{"formula": "ZrTe2 (zirconium ditelluride)", "case": "2D sheet", "xc": "DFT (PBEsol)", "mean in-plane Young's modulus of the sheet [N/m]": 50.19}
{"formula": "GePbO2", "sg": "P4mm", "case": "at 3 GPa", "xc": "LDA (VWN)", "calculated smallest direct gap [eV]": 1.596}
{"formula": "HfCrCN", "sg": "P3m1", "xc": "PET-OMat-S (machine-learned potential)", "remark": "without LO-TO splitting", "highest zone-center phonon [cm⁻¹]": 772}
{"formula": "cubic TaNbW2", "sg": "F-43m, No. 216", "case": "at a pressure of 3 GPa", "xc": "r2SCAN meta-GGA", "density of states within about 0.2 eV of the Fermi level [states/eV per atom]": 0.678, "mean Fermi velocity [10⁵ m/s]": 6.983}
{"formula": "rhombohedral Ba2HgB2O6", "sg": "R-3m, No. 166", "case": "at a pressure of 8 GPa", "xc": "HSE06@PBE", "calculated band gap [eV]": 3.5}
{"formula": "Ag2MnSnS4", "sg": "I-42m", "case": "+2% biaxial strain in the (001) plane", "xc": "DFT-LDA", "largest spin moment on one atom [μB]": 3.917}
{"formula": "L10 NiFe", "sg": "P4/mmm, No. 123", "case": "under biaxial strain of +2% in the (001) plane, other dimensions fixed", "xc": "r2SCAN meta-GGA", "magnetic moment [μB per atom]": 1.8, "lab value": "unstrained Fe0.5Ni0.5 (alloy, Fm-3m): saturation moment per atom = 1.69 μB (experimental value quoted from Swartzendruber et al.)"}
{"formula": "hexagonal Au3Cu3Sn2", "sg": "P-6m2, No. 187", "xc": "DFT-LDA", "density of states within about 0.2 eV of the Fermi level [states/eV per atom]": 0.273}
{"formula": "cubic CsBiO3", "sg": "Pm-3m, No. 221", "case": "-0.8% uniaxial strain parallel to [001]", "xc": "DFT-LDA", "remark": "doubtful", "density of states within about 0.2 eV of the Fermi level [states/eV per atom]": 0.666}
{"formula": "MoW6Co", "sg": "P-6m2", "xc": "MACE-MPA-0 (machine-learned potential)", "lowest optical phonon at the zone centre (negative if imaginary) [cm⁻¹]": -51.53}
{"formula": "cubic MnO2 (manganese dioxide)", "sg": "Fd-3m, No. 227", "xc": "CHGNet 0.3.0 (machine-learned potential)", "remark": "not the ground state", "longitudinal speed of sound in a polycrystal [km/s]": 5.358, "transverse speed of sound in a polycrystal [km/s]": 3.079, "elastic Debye temperature [K]": 447.7}
{"formula": "AgWO3", "sg": "Pm-3m", "xc": "DFT (PBEsol)", "lowest optical phonon at the zone centre (negative if imaginary) [cm⁻¹]": 79.69}
{"formula": "Ti2Pt2SiGe", "sg": "P-4m2", "xc": "PET-OMAD-S (machine-learned potential)", "lowest optical phonon at the zone centre (negative if imaginary) [cm⁻¹]": 105.0}
{"formula": "Ba2ZrTiO6", "sg": "P4mm", "case": "-1% biaxial strain in the (110) plane", "xc": "HSEsol", "calculated band gap [eV]": 3.9, "lab value": "unstrained Ba2ZrTiO6 (alloy, Pm-3m): band gap = 3.3 eV (diffuse reflectance)"}
{"formula": "ReMoO6", "case": "sheet", "xc": "DFT (PBEsol)", "remark": "doubtful", "work function [eV]": 6.0}
{"formula": "trigonal SnSTe", "sg": "P3m1, No. 156", "case": "+3% uniaxial strain parallel to [0001]", "xc": "PBE+D3(BJ)", "volume [Å³ per atom]": 27}